First-principles data

| crystal | symmetry | theory | V/N [A^3/atom] | measured |
|---|---|---|---|---|
| Ca3Au3SnP2 | No. 189 | DFT (r2SCAN) | 21.0 | - |
| Rb2PbGeBr6 | No. 7 | DFT (r2SCAN) | 37.1 | - |
| LiMgTl2 | No. 225 | DFT-PBEsol | 22.2 | - |
| NaPd2Sb | No. 225 | DFT-PBEsol | 17.0 | - |
| CaFeO3 | P21/c | hybrid DFT (HSE06) | 10.6 | - |
| Zn4AlPS4 | No. 44 | DFT (r2SCAN) | 19.7 | - |
| KSbTe2 | No. 43 | r2SCAN+rVV10 | 36.9 | - |
| LuRh3B2 | No. 191 | DFT-PBEsol | 12.7 | - |
| Y4Se5 | No. 87 | DFT (r2SCAN) | 26.1 | - |
| Ag2BiI5 | No. 87 | r2SCAN+rVV10 | 36.8 | - |
| lithium orthovanadate | No. 121 | DFT (r2SCAN) | 10.5 | Li3VO4 (Pmn21): volume = 10.65 Å³/atom (diffraction) |
| Ba2Ca2TlSb | No. 99 | DFT (r2SCAN) | 38.9 | - |